Crystal & Space group & System & Method & Remark & Result & experiment \\
\hline
Tb4GaSbS9 & Aea2 & - & PBE+D3 & - & lattice parameter a 13.441 angstrom; b-axis lattice constant 13.730 angstrom; cell parameter along the c axis 13.943 angstrom & a = 13.53, b = 13.85, c = 14.05 Å (293 K, diffraction, on the paper's own axes) \\
orthorhombic PdS2 & - & - & MS2 & - & E_form -0.3 eV/atom & formation enthalpy = -19.4 kcal/mol (298 K) \\
LuMnO3 & P63cm & - & SCAN & - & spin moment at the Mn site 3.13 μ_B & ordered moment = 3.7 μB (hexagonal, for Mn, 4.2 K) \\
orthorhombic Sb2Se3 & Pnma & - & PBE & - & maximum phonon frequency at Γ with the non-analytical term correction 221 1/cm & - \\
Ag & Fm-3m & - & LDA & - & modulus of elasticity in shear (isotropic) 38.5 GPa; polycrystalline Young's modulus E 106 GPa; orientation-averaged Poisson's ratio 0.374; elastic tensor component C11 167 GPa; elastic tensor component C12 126 GPa; elastic tensor component C13 126 GPa & shear modulus = 30.3 GPa (293 K, isotropic aggregate), Young's modulus = 75.8 GPa (fcc), Poisson's ratio = 0.37 (fcc, annealed), C11 = 124 GPa (single crystal, 300 K), C12 = 90.7 GPa (fcc, single crystal, 298 K, adiabatic) \\
CsSbSe2 & No. 14 & - & r2SCAN & - & E_form -0.8 eV/atom & - \\
cubic antiperovskite MgNi3C & - & - & PBE & - & E_form -0.1 eV/atom & - \\
PrNi5 & No. 191 & - & LDA & - & lattice parameter a 4.858 angstrom; cell parameter along the c axis 3.853 angstrom & a = 4.971, c = 3.972 Å (diffraction) \\
rock-salt CeS & - & - & r²SCANh & in its own antiferromagnetic order & magnetic moment per atom 0.0 μB/atom & - \\
Ba2B6O9(OH)4 & No. 4 & on the r2SCAN structure & PBE0 & - & calculated bandgap energy 8.0 eV & - \\
ZrSiS & P4/nmm & - & r²SCAN+rVV10 & - & lattice parameter a 3.543 angstrom; cell parameter along the c axis 8.112 angstrom & a = 3.544, c = 8.055 Å (tetragonal layered, powder XRD) \\
rock-salt NaBr & No. 225 & - & SCAN & - & elastic tensor component C33 49.1 GPa; elastic tensor component C44 12.2 GPa; elastic tensor component C66 12.2 GPa & C44 = 9.9 GPa (295 K) \\